DFT results

We ran MS-B86bl on tetragonal SrScAg2 [No. 123] and found that its average volume per atom is 24.8 A^3/atom.
We ran DFT-r2SCAN on hexagonal NaAgLiSb [No. 186] (-1% biaxial strain parallel to (0001)) and found that its energy relative to the unstrained structure is 1.276 meV per atom and its mean in-plane stress σ∥ (positive = tensile) is -0.942 GPa.
We ran HSE06+D3(BJ) on orthorhombic ordered Bi2Te1.5S1.5 [No. 31] (+2.25% [010]/[100] shear strain) and found that its calculated bandgap is 1.19 eV. Experiment gives unstrained Bi2Te1.5S1.5 (alloy, R-3m) a band gap of 0.2 eV (ARPES at 10-80 K).
When tetragonal CaCo2Si2 [No. 139] (-2.4% biaxial strain parallel to (001)) is calculated with BEEF-vdW, the average volume per atom is 14.6 A^3/atom.